According to HSE06, Sc₂ZnSe₄ (Fd3̄m, no. 227) has a calculated least direct gap of 1.01 eV. Experimentally, it has a band gap of 1.33 eV (powder, band-to-band photoluminescence peak).

According to HSE06, Pd₂KS₃ (R3̄m, no. 166) has a calculated least direct gap of 1.79 eV.

At the HSE06 level, lead scandium antimonate (P312, no. 149) shows a calculated least direct gap of 4.17 eV, a density of 4.82 g/cm³ and an energy above competing phases of 16 meV/atom.

According to HSE06, half-Heusler BiMgLi has a calculated least direct gap of 1.09 eV, a density of 5.15 g/cm³ and an energy above competing phases of -73 meV/atom. Experimentally, it has a band gap of 0.4 eV (antifluorite type).

According to HSE06, Au₃RbSe₂ (P3̄m1, no. 164) has a calculated least direct gap of 2.55 eV and a calculated band gap with spin-orbit coupling of 1.73 eV.

At the r²SCAN level, BiKCs₂ (P6₃/mmc, no. 194) shows a calculated least direct gap of 0.46 eV.

At the HSE06 level, LaOBr₃ (Cmc2₁, no. 36) shows a calculated least direct gap of 2.61 eV.

At the HSE06 level, potassium tin trichloride (Pnma, no. 62) shows a calculated least direct gap of 4.11 eV.